DFT-LDA predicts that Cu1 F4 Sc1 [P-43m] (at p = 4 GPa) has an atomic volume of 14.1 Å3/atom. DFT (PBEsol) predicts that Au3 Sc5 [P4/mmm] has a K_0 of 83 GPa. r2SCAN meta-GGA predicts that As7 Lu2 Sb1 Sc6 [Imm2] (-1% uniaxial strain parallel to [010]) has a lattice parameter a of 7.923 angstrom, a lattice parameter b of 11.04 angstrom, a c lattice constant of 7.921 angstrom, a density of 6.065 g cm⁻³, an average nearest-neighbour interatomic distance of 2.738 angstrom and a shortest Sb–neighbor distance in the first coordination shell of 2.828 angstrom. rev-vdW-DF2 predicts that Ag1 As6 C8 Cu1 [Cm] has a formation energy from the elements of 0.69 eV atom⁻¹. SCAN gives Ag1 Au1 Cu1 In1 [I-4m2] (at p = 6 GPa) a D(E) averaged from about 0.4 eV below to about 0.4 eV above E_F of 0.229 states/eV per atom. MACE-MPA-0 (machine-learned potential) gives Mn3 Ni1 Pt4 [Cmmm] (+3.6% uniaxial strain parallel to [100]) a strain-induced change in total energy of 5.434 meV per atom and a tension-positive uniaxial stress of 3.311 GPa. DFT (PBEsol) predicts that Au1 In1 Ni2 [P4/mmm] ((100) in-plane biaxial strain of -0.75%) has an atomic volume of 14.0 Å3/atom. HSE06 hybrid DFT gives Ca2 N1 Sb1 Zn1 [P21/m] ((100) in-plane biaxial strain of +1%) a longest Sb bond length in the first coordination shell of 2.580 angstrom and a strain component in the direction normal to (100) of -0.654 %. MACE-MPA-0+D3(BJ) (machine-learned potential) predicts that CsRbPb2Br6 [P4/mmm] (+2.4% shear strain between [110] and [001]) has a strain-induced change in total energy of 0.276 meV per atom and a tangential stress of 0.090 GPa. DFT (PBEsol) gives Ge4 Pb1 Sn7 [P3m1] a formation energy from the elements of 0.07 eV atom⁻¹. BEEF-vdW predicts that Ca1 I1 N1 Sr1 [P63mc] has a formation energy from the elements of -1.24 eV atom⁻¹. r2SCAN meta-GGA gives Co1 Te1 Y3 [P21/m] ([010], [100] shear strain component = +4.5%) a D(E) averaged from about 0.2 eV below to about 0.2 eV above E_F of 0.642 states/eV per atom, a strain-induced change in total energy of 5.952 meV per atom and a tangential stress of 1.604 GPa. r2SCAN meta-GGA predicts that La2 Na1 Te4 Tl1 [P2/m] has a m_h* (harmonic average over directions) of 0.333 m0. r2SCAN meta-GGA predicts that Bi2 O6 Sn1 Zr1 [R3] ([0001], [1-100] shear strain component = +3%) has a strain-induced change in total energy of 0.421 meV per atom and a tangential stress of 0.315 GPa. r2SCAN meta-GGA gives Co1 Ni6 Si7 [P4/mmm] ((100) in-plane biaxial strain of -1.5%) a c lattice constant of 19.47 angstrom, a density of 6.649 g cm⁻³, an average nearest-neighbour interatomic distance of 2.402 angstrom, a shortest Ni–neighbor distance in the first coordination shell of 2.394 angstrom, a longest Ni bond length in the first coordination shell of 2.440 angstrom and a strain component in the direction normal to (100) of 2.919 %. DFT (PBEsol) gives Co1 Hf15 [Cmmm] a computed bandgap energy of 0.00 eV. SCAN gives Cs3 O4 Ru1 [I4/mmm] (remark: doubtful: it includes the strain energy of another functional's geometry) a formation energy from the elements of -1.40 eV atom⁻¹. HSE06 hybrid DFT gives Mn1 Ru1 [Pm-3m] (remark: doubtful) a computed bandgap energy of 0.00 eV. r2SCAN meta-GGA predicts that B2 Nb1 [P6/mmm] (at the lattice parameters of WB2) has an average nearest-neighbour interatomic distance of 1.961 angstrom and a mean bond length between the Nb site and its 12 nearest neighbours of 2.412 angstrom. DFT (PBEsol) predicts that Cu5 Ni1 Rh4 [P3m1] ((0001) in-plane biaxial strain of +0.5%) has a lattice parameter a of 2.620 angstrom, a c lattice constant of 20.93 angstrom, a density of 10.52 g cm⁻³, an average nearest-neighbour interatomic distance of 2.553 angstrom, a shortest Rh–neighbor distance in the first coordination shell of 2.534 angstrom and a longest Rh bond length in the first coordination shell of 2.652 angstrom. MACE-MPA-0 (machine-learned potential) gives Ni3 Si2 Y1 [P6/mmm] a formation energy from the elements of -0.73 eV atom⁻¹. HSE12 gives TlCuSe [P63/mmc] a computed bandgap energy of 0.67 eV. As measured, TlCuSe (P4/nmm) has a band gap of 0.56 eV (polycrystal, doped, Arrhenius fit of Hall carrier density). r2SCAN meta-GGA predicts that Pt8CuAg [P4/m] has an atomic volume of 15.1 Å3/atom. r2SCAN meta-GGA gives H2 I4 K1 Rb1 [I422] (+1.5% uniaxial strain parallel to [100]) a strain-induced change in total energy of 0.346 meV per atom and a tension-positive uniaxial stress of 0.215 GPa. r2SCAN meta-GGA gives Mg2Zn2Se3Te [P3m1] (remark: without LO-TO splitting) a maximum zone-center phonon frequency (no LO-TO splitting) of 334 cm⁻¹. DFT (PBEsol) gives Au1 Rh1 S2 [P2/c] (at the lattice parameters of AuCoS2) a Hill-averaged shear modulus G_H of 29.32 GPa, a VRH-averaged elastic modulus E of 83.68 GPa, a ν (Hill average) of 0.427, a polycrystalline P-wave velocity of 4.944 km/s, a polycrystalline transverse sound velocity of 1.762 km/s and a Θ_D (elastic) of 236.5 K. r2SCAN meta-GGA predicts that Co2 Hf1 In2 Ir2 Zr1 [P-4m2] has a polycrystalline transverse sound velocity of 2.447 km/s and a Θ_D (elastic) of 320.6 K. r2SCAN meta-GGA gives Mg2 S1 Te3 Zn2 [R3m] an elastic tensor component C33 of 89.56 GPa, an elastic tensor component C44 of 15.58 GPa, a ν (Hill average) of 0.330, a polycrystalline P-wave velocity of 3.986 km/s, a polycrystalline transverse sound velocity of 2.009 km/s and a Θ_D (elastic) of 219.4 K. DFT (PBEsol) gives ordered Mg0.5Cd0.5 [Pmma] a lattice parameter a of 4.930 angstrom, a lattice parameter b of 3.207 angstrom, a c lattice constant of 5.180 angstrom, a density of 5.544 g cm⁻³, an average nearest-neighbour interatomic distance of 3.019 angstrom and a shortest Cd–X distance (X any atom) of 3.019 angstrom. As measured, it has a = 5.005, b = 3.227, c = 5.277 Å (diffraction, on the paper's own axes). r2SCAN meta-GGA predicts that B4 Ba1 Nb1 [P6/mmm] (remark: without LO-TO splitting) has a maximum zone-center phonon frequency (no LO-TO splitting) of 742 cm⁻¹. EAM (force field) predicts that Pd3 Pt1 Ta4 [Fmm2] (remark: doubtful: it relaxed to a cell whose proportions differ from the given one's by over 8%; without LO-TO splitting) has a maximum zone-center phonon frequency (no LO-TO splitting) of 202 cm⁻¹. r2SCAN meta-GGA gives Al1 O6 Sc1 Y2 [R-3] a lowest photon energy hν with α ≥ 10 μm⁻¹ of 5.769 eV, a reflectance R at λ = 589 nm of 12.20 %, a refractive index at a wavelength of 589 nm of 2.073, an extinction coefficient k at 589 nm of 0.000, a refractive index at a wavelength of 193 nm of 2.733 and an extinction coefficient k at 193 nm of 0.892.